First-principles data

At the MACE-MPA-0 (machine-learned potential) level, monoclinic Al2 Ga1 In3 N6 in No. 8 (-1.2% biaxial strain in the (001) plane) shows a volume per atom of 13.1 A^3/atom. According to r²SCAN, α-bismuth triborate has a volume per atom of 11.4 A^3/atom. As measured, it has a volume of 11.13 Å³/atom (diffraction). According to PET-OMat-S (machine-learned potential), orthorhombic N2 Nb1 Zr1 in No. 74 (+0.5% uniaxial strain along [100]) has a volume per atom of 11.6 A^3/atom. At the GGA-PBE level, monoclinic Al2 Ga2 O8 Si1 in No. 12 shows a volume per atom of 10.2 A^3/atom. According to PET-OMat-S (machine-learned potential), monoclinic H2 K1 Na1 S2 in No. 6 has a volume per atom of 21.6 A^3/atom. At the PET-OMAD-S (machine-learned potential) level, trigonal Mg2 O3 Zn1 in No. 164 (+1% uniaxial strain along [0001]) shows a volume per atom of 9.5 A^3/atom. According to PBE+U, trigonal Cr2 Cu1 F12 Li3 in No. 147 has a volume per atom of 11.0 A^3/atom. At the LDA level, trigonal lutetium oxide (Lu₂O₃) in No. 164 shows a volume per atom of 11.8 A^3/atom. In the lab, Lu2O3 (I213) shows a volume of 13.94 Å³/atom (diffraction). At the PBE+D3 level, perovskite sodium magnesium fluoride in No. 62 (+3% uniaxial strain along [100]) shows a volume per atom of 12.0 A^3/atom. In the lab, unstrained NaMgF3 (Pnma) shows a volume of 11.27 Å³/atom (275 K, diffraction). According to r²SCAN, C15 HfNi₂ in No. 227 has a volume per atom of 13.5 A^3/atom. Experiment gives it a volume of 13.72 Å³/atom (diffraction). According to r²SCAN, tetragonal C1 Si1 W2 in No. 123 has a volume per atom of 13.0 A^3/atom. According to PET-OMat-S (machine-learned potential), rhombohedral Ga1 In2 N5 Sc2 in No. 160 has a volume per atom of 11.8 A^3/atom. According to GGA-PBE, In2GaAsSb2 in P3m1 has a volume per atom of 32.1 A^3/atom. At the SevenNet-l3i5 (machine-learned potential) level, rhombohedral Al1 In1 P2 in No. 160 shows a volume per atom of 23.5 A^3/atom. At the GGA-PBEsol level, β-cristobalite silica in No. 227 shows a volume per atom of 17.1 A^3/atom. As measured, it has a volume of 15.04 Å³/atom (diffraction). According to rigid-ion Morse (force field), SnGeSi2O8 in Imm2 (+2.4% biaxial strain in the (100) plane) has a volume per atom of 9.8 A^3/atom. At the SevenNet-0 (machine-learned potential) level, monoclinic Cd4 O8 Si1 Sn1 in No. 12 shows a volume per atom of 13.5 A^3/atom. According to SevenNet-l3i5 (machine-learned potential), rhombohedral Cu1 Hf1 In1 O6 Ti1 in No. 146 has a volume per atom of 12.2 A^3/atom. According to GGA-PBEsol, tetragonal MgScCH in No. 123 has a volume per atom of 11.5 A^3/atom. According to GGA-PBEsol, tetragonal Cr1 O6 W1 in No. 123 has a volume per atom of 12.7 A^3/atom. According to LDA, monoclinic O6 Ru1 Sn1 Sr2 in No. 12 has a volume per atom of 12.5 A^3/atom. At the GFN1-xTB (tight binding) level, rocksalt lead telluride shows a volume per atom of 30.2 A^3/atom. In experiments on PbTe (Fm-3m), the volume is 33.73 Å³/atom (diffraction). At the GGA-PBE level, Ni2SeS in P-6m2 shows a volume per atom of 14.5 A^3/atom. At the GGA-PBEsol level, tetragonal Ga3 P2 Sb1 in No. 119 (-4.5% biaxial strain in the (110) plane) shows a volume per atom of 21.5 A^3/atom.